compound; symmetry; system; experiment; theory; remark; result
Ta4Co7Cu; C2/m; -1% biaxial strain in the (100) plane; -; MACE-MPA-0 (machine-learned potential); -; volume per atom 12.7 Å³/atom
monoclinic Na3AlP2; C2/c; -; Na3AlP2 (Ibam): volume 22.63 Å³/atom (diffraction); GGA-PBEsol; doubtful: it relaxed to a cell whose proportions differ from the given one's by over 8%; volume per atom 22.1 Å³/atom
nickeline (nickel arsenide); -; at a pressure of 2.5 GPa; -; GGA-PBE; -; dilatation ΔV/V -1.821 %
CuPt-ordered Ga2AsSb; -; -; -; GGA-PBE; doubtful: it includes the strain energy of another functional's geometry; formation energy per atom -0.22 eV atom⁻¹
trigonal sulfur; P3221; -; S (orthorhombic, Fddd): bulk modulus 7.7 GPa; PET-MAD-S 1.6 (machine-learned potential); doubtful: it relaxed to a cell whose proportions differ from the given one's by over 8%; bulk modulus B0 10 GPa
Li2ScTaS4; P2/m; -; -; GGA-PBE; -; formation energy per atom -1.41 eV atom⁻¹
rhombohedral cesium hexafluorobromate; R-3; -; -; GW (G₀W₀@PBEsol); -; calculated E_gap 7.08 eV
hexagonal Zr6NiTe2; P-62m; -; -; DFT-LDA; -; volume per atom 20.2 Å³/atom
NaSn2As2; R-3m; -; -; rev-vdW-DF2; -; formation energy per atom -0.26 eV atom⁻¹
MgZn3S4; Pm; -; Zn0.75Mg0.25S (alloy, P63mc): band gap 3.95 eV (film, 300 K, optical transmission); PBE0@PBE; -; calculated minimum direct band gap 4.335 eV
α-gallium nitride; -; -; band gap 3.39 eV (bulk); PBE0@PBE; -; calculated E_gap 3.57 eV
orthorhombic LiCuS2; Pnnm; -; -; GGA-PBEsol; -; "calculated density 3.496 g cm⁻³; average distance from each atom to its closest neighbor 2.303 Å; lattice parameter along the a axis 5.834 Å; cell length b 6.515 Å; lattice parameter c 3.364 Å; mean bond length between the Cu site and its 4 nearest neighbours 2.224 Å"